Computed values

In experiments on CsCl (Fm-3m), the volume is 43.24 Å³/atom (diffraction).
Task: estimate the PBEsol result for rock-salt cesium chloride (space group Fm-3m, #225).
Answer: cell volume per atom 41.0 Å³/atom

Task: estimate the PBEsol result for MgSc2O4 (space group Cmce, #64).
Answer: cell volume per atom 11.4 Å³/atom

Task: estimate the PET-OMat-S (machine-learned potential) result for MnCuZn6 (space group P4/mmm, #123) (+1% (001) biaxial strain).
Answer: cell volume per atom 14.0 Å³/atom

Q: What does MACE-MPA-0 (machine-learned potential) give for IrAgCu2Co4 (space group P3m1, #156)?
A: The cell volume per atom is 13.4 Å³/atom.

Q: What does PBEsol give for PtIr2Si2 (space group P-3m1, #164)?
A: The cell volume per atom is 14.4 Å³/atom.

Q: What does GFN1-xTB (tight binding) give for Ga6As3P2Sb (space group Cm) (+3% uniaxial strain along [001])?
A: The cell volume per atom is 25.7 Å³/atom.

Task: estimate the HSE03 result for HfMn2Zn3 (space group P4/mmm, #123).
Answer: cell volume per atom 16.4 Å³/atom

Q: What does HSE06+D3 give for C4H12Cl2PtS2 (space group P2_1/c, #14) (under 1.5 GPa pressure)?
A: The cell volume per atom is 10.6 Å³/atom.